r2SCAN+D3(BJ) gives a Nb-on-Sn substitution (Nb_Sn) in trigonal SnZrS2Se2 (P3m1, No. 156) (1 in 4) a lattice constant a of 3.740 Å, a lattice constant c of 12.03 Å, a mean distance from the doped site to its 6 nearest neighbours of 2.563 Å and a change in volume per atom of -0.229 %.

SevenNet-l3i5 (machine-learned potential) gives tetragonal YScN2 (P4/mmm, No. 123) a shear modulus (Hill average) of 116.6 GPa, a Young's modulus (Hill average) of 286.4 GPa, an elastic constant C11 of 331.9 GPa, an elastic constant C12 of 90.14 GPa, an elastic constant C13 of 101.3 GPa and an elastic constant C33 of 331.6 GPa.

PBE+D3(BJ) gives cubic rubidium hexafluorogermanate a volume of 18.0 Å³ per atom. Experiment gives Rb2GeF6 (P63mc) a volume of 16.35 Å³/atom (diffraction).

GGA-PBE predicts that the (0 0 1) facet of monoclinic yttrium niobate (YNbO4) (P2/c, No. 13) (10.6 Å film) has an ionization energy of 7.20 eV.

GGA-PBEsol gives an As-on-S substitution (As_S) in tetragonal Pb2SSe (P4/mmm, No. 123) (10% As) a theoretical gap between filled and empty levels of 0.000 eV.

SevenNet-l3i5 (machine-learned potential) gives a Ni-on-Co substitution (Ni_Co) in cubic TaCo2 (Fd-3m, No. 227) (1 in 16) a substitution energy of -0.05 eV.

r2SCAN+D3(BJ) predicts that Li (Im-3m) has a volume of 20.2 Å³ per atom. Experiment gives Li (Im-3m) a volume of 21.61 Å³/atom (293 K, diffraction).

DFT-LDA gives the (11-20) facet of rhombohedral InAlCTe (R3m, No. 160) (5.8 Å film) (remark: doubtful: it includes the strain energy of another functional's geometry) a surface energy of 1.01 J/m².

DFT-LDA predicts that a (110) film of Cu (about 8 Å thick) has a work function of 4.82 eV.

AM05 gives a neutral N-site vacancy (V_N) in orthorhombic Nb2CN (Pmm2, No. 25) (32-atom cell, from the pure elements) (remark: doubtful: it includes the strain energy of another functional's geometry) a formation energy of 3.92 eV.

DFT-LDA predicts that a (001)-oriented slab of GaAl2 (about 9 Å thick ({111} on the underlying cubic axes), with Sn for the outermost Al) has a work function of 4.18 eV.

HSE06@PBE gives a 2D sheet of trigonal Sn2GeSe6 (P-31m, No. 162) (2 layers) a theoretical band gap of 0.98 eV.

r²SCAN predicts that the (100) surface of ThAgPO (P4/nmm) (5.9 Å film) has a work function of 3.43 eV.

PET-OMAD-S (machine-learned potential) predicts that the (0 1 0) facet of orthorhombic HfTaNbC3 (Imm2, No. 44) (4.5 Å film) has a surface energy of 1.79 J/m².

r²SCAN predicts that an Al-on-C substitution (Al_C) in rhombohedral Si7C (R3, No. 146) (1 in 4) has a density of states within about 0.4 eV of the Fermi level of 0.138 states/eV per atom.

GGA-PBE gives the (1 0 0) facet of tetragonal Cd4HgS5 (I-4m2, No. 119) (8.4 Å film) an ionization energy of 5.89 eV.